DFT results

Crystal; Symmetry; Case; Theory; Remark; Result; experiment
Pb2HfNbO6; P4/mmm; -1% uniaxial strain along [100]; DFT (PBE); -; "density of electronic states g(E) within roughly 0.2 eV on either side of the Fermi level 0.381 states/eV per atom; E_strained − E_unstrained 1.155 meV per atom; uniaxial tensile stress (negative in compression) -2.921 GPa"; -
rock-salt strontium monotelluride; Fm-3m; -; DFT (PBEsol); -; V/N 36.1 Å3/atom; -
LiBiSCl₂; Cmcm; -; PBE+D3(BJ); -; softest optical mode frequency at q = 0 (negative if unstable) 39.51 cm^-1; -
Li₂Cr₂CS; P4mm; -; PW91; -; net magnetic moment μ 0.14 μB/atom; -
IrPd₃; P-6m2; at 2 GPa; DFT-LDA; -; DOS at EF 1.758 states/eV per atom; -
tantalum monoarsenide (TaAs); I4₁md; biaxial ε∥ = -1.5%, (001) plane; DFT (PBE); without LO-TO splitting; top zone-centre optical mode 257 cm^-1; unstrained TaAs (non-centrosymmetric body-centred tetragonal, I41md): highest zone-centre phonon = 260.9 cm⁻¹ (single crystal, 300 K, polarized Raman scattering)
Ba₂CuMoSe₆; I4/m; -; DFT (PBEsol); -; "a 6.434 Å; lattice constant c 12.18 Å; ρ 5.981 g/cm3; mean nearest-neighbour (NN) spacing 2.638 Å"; -
Sn₄ZnS₅; I4/mmm; -; hybrid DFT (HSE06); -; theoretical energy gap 0.62 eV; -